- gallium aluminum chromium sulfide GaAl2CrS6 in C2/c, monoclinic: r²SCAN θ_CW 30 K
- strontium cobalt oxide Sr2Co3O8 in P-1, triclinic: r2SCAN+U θ_CW -18 K
- Gd3TaO7 in C2221: r²SCAN θ_CW -16 K
- NiGa2S4 (nickel gallium sulfide) in P-3m1, trigonal: r2SCAN+rVV10 θ_CW -36 K; vs expt.: Curie-Weiss temperature = -80 K (from the magnetic susceptibility)
- LaMgFeSnO6 in Pc, monoclinic: r2SCAN+U θ_CW -86 K
- Sc3Zr2In3 intermetallic in Immm, orthorhombic: r²SCAN θ_CW 1.6 K
- potassium magnesium nickel fluoride K3Mg2NiF9 in P-3m1, trigonal: r2SCAN+U θ_CW -2.3 K
- ruthenium oxide Ru2O5 in C2/m, monoclinic: r²SCAN (remark: With all its spins parallel, the crystal lies 106 meV per spin above this order in r2SCAN, which is far less than in the model. So its spins don't follow the model, and none of these values can be relied on) θ_CW -1020 K